DFT results

According to PET-MAD-S 1.6 (machine-learned potential), ordered Ge2.5Si0.5N4 (R-3m, No. 166) has a volume per atom of 9.6 A^3/atom.

According to BLYP, L12 Fe3Ge (under biaxial strain of -1.6% in the (001) plane) has a magnetic moment of 1.60 Bohr magnetons per atom. Experimentally, unstrained Fe3Ge (cubic L1_2 (ε1), Pm-3m) has a saturation moment per atom of 1.65 μB (0 K).

At the DFT (LDA) level, Cu2Ni (I4/mmm, No. 139) shows an electronic DOS in a window of about ±0.2 eV centered on the Fermi energy of 0.637 states/eV per atom and an average vF of 4.598 10⁵ m/s.

At the HSE12s level, CaGe2Ir (R-3m, No. 166) shows a calculated energy band gap of 0.00 eV.

According to DFT (r2SCAN), Ga3Ru2 (I4/mmm, No. 139) has an E_form of -0.35 eV atom⁻¹.

According to DFT (PBEsol), BeCd2MgTe4 (P-42m, No. 111) has a hole conductivity effective mass (directional harmonic mean) of 0.291 m_0, a VRH shear modulus G of 17.04 GPa, a Hill Young's modulus EH of 45.23 GPa, a maximum phonon frequency at Γ (simulation cell) of 409.6 cm⁻¹, a ΔH_mix relative to BeCd3Te4 (P-43m) and BeMg3Te4 (P-43m) of -0.256 meV/atom and a Poisson's ratio from the Hill-averaged bulk and shear moduli of 0.328.

According to hybrid DFT (HSE06), ordered Cd0.25Hg0.75Te (R3m, No. 160) (at p = 0.5 GPa) has a calculated smallest valence-to-conduction band gap at the same k-point of 0.237 eV.

At the hybrid DFT (HSE06) level, GaSiZr6 (Pm-3, No. 200) shows a lowest zone-centre optic mode frequency (negative when imaginary) of 96.19 cm⁻¹.

At the PBEsol+D3(BJ) level, InSCl (R3m) shows a calculated smallest valence-to-conduction band gap at the same k-point of 1.712 eV.

At the hybrid DFT (HSE06) level, PRhS (P2_13, No. 198) shows a calculated smallest valence-to-conduction band gap at the same k-point of 2.485 eV.

At the PET-MAD-S 1.6+D3(BJ) (machine-learned potential) level, ordered AlP0.25As0.75 (P-4m2, No. 115) shows a volume per atom of 22.0 A^3/atom.

According to PBEsol+SOC, Au2GdSi2 (I4/mmm, No. 139) has an electronic DOS in a window of about ±0.2 eV centered on the Fermi energy of 0.402 states/eV per atom, a highest spin magnetic moment among all atomic sites of 6.696 μB and a highest atom-resolved orbital moment mL in absolute value of 0.131 μB.

At the DFT (PBEsol) level, nickel(II) oxide (R-3m, No. 166) (uniaxially strained by -3% along [1-100], zero transverse strain) shows an average nearest-neighbor distance of 2.019 Å, a min. Ni–1NN distance of 2.019 Å and a maximum distance from Ni to its first-shell neighbors of 2.050 Å.

At the rev-vdW-DF2 level, 2H-tungsten diselenide (shear strain of +4.5% between the [1-100] and [11-20] directions) (remark: without LO-TO splitting) shows a maximum zone-center phonon frequency (no LO-TO splitting) of 299 cm⁻¹. As measured, unstrained WSe2 (P63/mmc) has a highest zone-centre phonon of 310 cm⁻¹ (resonant Raman scattering).

At the DFT (PBEsol) level, Mo2O4Sr (I4_1/amd, No. 141) shows a VRH shear modulus G of 38.40 GPa, a Hill Young's modulus EH of 105.9 GPa, a highest spin magnetic moment among all atomic sites of 1.231 μB, a Poisson's ratio from the Hill-averaged bulk and shear moduli of 0.379, a polycrystalline longitudinal sound velocity of 5.463 km/s and a vt (polycrystal) of 2.409 km/s.

At the MEAM (force field) level, Fe3Mn (Pm-3m, No. 221) (remark: without LO-TO splitting) shows a maximum zone-center phonon frequency (no LO-TO splitting) of 218 cm⁻¹.